Formula; Space group; Case; Method; Remark; Result; lab value
Ti2Ge3C5; P3m1; -; r2SCAN meta-GGA; -; volume 12.4 Å³/atom; -
Ca8N2Bi2TeSe; Amm2; -; GGA-PBEsol; -; theoretical band gap 0.63 eV; -
In2BN2P; Imm2; -; HSE06 hybrid DFT; -; theoretical band gap 0.80 eV; -
Lu4O4HF3; Pm; -; r2SCAN meta-GGA; doubtful; electron effective mass 1.39 m_e; -
WRhNi4; F-43m; -; mBEEF; -; density of states within about 0.2 eV of the Fermi level 0.967 states/eV per atom; -
Hf3TiRh4As4; P-43m; -; AM05; without LO-TO splitting; highest zone-center phonon 260 cm-1; -
chalcopyrite CuAlS2; I-42d; -; HSE06 hybrid DFT; -; theoretical band gap 3.15 eV; band gap = 3.5 eV (optical absorption and thermoreflectance)
MgZrIrAl; F-43m; -; evGW0@r2SCAN; -; theoretical band gap 1.53 eV; -
CaSn2S3; I4/mmm; -; GGA-PBEsol; without LO-TO splitting; highest zone-center phonon 217 cm-1; -
Ba3Bi4O9; R32; -; r2SCAN meta-GGA; -; bulk modulus 34 GPa; -
Li2Cu; I4/mmm; -; r2SCAN meta-GGA; -; volume 14.5 Å³/atom; -
Li3Sc3Ag3Al2Ga; Imm2; (001)-plane biaxial strain: +1%, cell clamped out of plane; r2SCAN meta-GGA; -; lowest optical phonon at the zone centre (negative if imaginary) 67.27 cm⁻¹; -